Calculated properties

Ca$_{32}$ZrTi$_{7}$N$_{32}$(1$\bar{1}$1) slab (space group #1)
functional: r2SCAN
remark: may be polar
surface energy σ: 1.3 J/m²

Nb$_{4}$Fe$_{2}$N(311) slab (space group #227)
functional: r2SCAN
surface energy σ: 2.7 J/m²

CdSiN$_{2}$(210) slab (space group #33)
functional: r2SCAN
remark: may be polar
surface energy σ: 1.9 J/m²

SrY$_{2}$Si$_{3}$O$_{10}$(100) slab (space group #2), atoms: as cut
functional: band alignment in G0W0 (on r2SCAN's bands)
IP (G0W0): 10.97 eV
electron affinity χ at the G_0W_0 level: 2.92 eV

Cu$_{4}$ZnAl$_{5}$ (space group #164)
functional: r2SCAN
formation energy: -0.2 eV/atom

Fe$_{7}$MoSe$_{16}$ (space group #148)
functional: r2SCAN
energy of cohesion: 3.52 eV/atom

ZnSnBi$_{2}$(112) slab (space group #122)
functional: r2SCAN
surface energy σ: 0.5 J/m²

CuHg12Cd11O24 (space group C2/m), (11-1) surface
functional: r2SCAN
remark: may be polar
surface energy σ: 0.7 J/m²

Ca2AuN (space group Cmcm)
functional: HSE06
calculated E$_{g}$: 0.0 eV

Sc2Ni2Si (space group Immm)
functional: r2SCAN
B$_{0}$: 130 GPa

AcCu3 (space group P63/mmc), (10-10) surface
functional: r2SCAN
F adsorption energy (r2SCAN): -2.762 eV

4H-stannic sulfide
functional: HSE06+D3
average volume per atom: 22 Å³ per atom

osmium (Os) (space group #225), (331)-oriented surface
functional: r2SCAN
work function: 4.8 eV
expt.: Os (hcp, P63/mmc): work function = 5.93 eV

orthorhombic perovskite praseodymium orthogallate
functional: HSE06
remark: 4f levels left out
calculated smallest direct gap: 5.67 eV

Tl2LaCl5 (space group Pnma)
functional: HSE06
net magnetization: 0.0 μB per atom

ThNi$_{2}$Si$_{2}$(100) slab (space group #129), without spin polarization
functional: r2SCAN
work function: 3.9 eV

BaIn2Te4 (space group Cccm)
functional: HSE06
calculated smallest direct gap: 1.84 eV
calculated electronic band gap E$_{g}$ with SOC included: 1.40 eV

lithium zirconium nitride (Li$_{2}$ZrN$_{2}$) (space group #164)
functional: r2SCAN+rVV10
formation energy: -1.4 eV/atom

Rb$_{4}$CuSi$_{2}$O$_{7}$ (space group #2)
functional: HSE06
calculated smallest direct gap: 3.83 eV

Be$_{4}$TeO$_{7}$(110) slab (space group #216)
functional: r2SCAN
ionisation energy: 7.9 eV

Mg$_{2}$SnSiAs$_{4}$ (space group #82)
functional: r2SCAN+rVV10
B$_{0}$: 61 GPa

Sr2Zn3(PO4)2(TeO3)2 (space group P21/c)
functional: r2SCAN+rVV10
net magnetization: 0.0 μB per atom

orthorhombic LuGaO$_{3}$(012) slab
functional: r2SCAN
surface energy σ: 1.6 J/m²

Sr$_{3}$CuAg$_{2}$ (space group #62)
functional: r2SCAN+rVV10
average volume per atom: 30 Å³ per atom

orthorhombic lanthanum iron oxide (space group #62)
functional: HSE06
formation energy: -2.7 eV/atom
expt.: formation enthalpy = -1351 kJ/mol (compiled experimental thermochemistry)

HoHCl2 (space group P63/mmc)
functional: the study of doping limits (r2SCAN+rVV10, against HSE06's band edges)
n-type doping limit (E$_{CBM}$ − E$_{F}$): 0.25 eV

GeSiTe$_{3}$ (space group #1)
functional: r2SCAN+rVV10
net magnetization: 0.0 μB per atom

chalcopyrite BeGeAs$_{2}$
functional: r2SCAN
average volume per atom: 20 Å³ per atom

CsCl-type LaMg
functional: r2SCAN
average vacancy-set energy: 1.49 eV

Cs$_{3}$MgF$_{5}$ (space group #140)
functional: r2SCAN
theoretical density: 4.29 g/cm³
E$_{compound}$ − E$_{competing}$ phases: 48 meV atom⁻¹
energy of cohesion: 4.09 eV/atom

SrAlTaO5 (space group C2/c), (100) surface
functional: r2SCAN
ionisation energy: 5.9 eV

PbZr$_{2}$O$_{2}$(103) slab (space group #139)
functional: RPBE
RPBE adsorption energy of H: -0.21 eV
RPBE adsorption energy of N: -1.14 eV
RPBE adsorption energy difference E$_{ads}$(H) − E$_{ads}$(N): 0.92 eV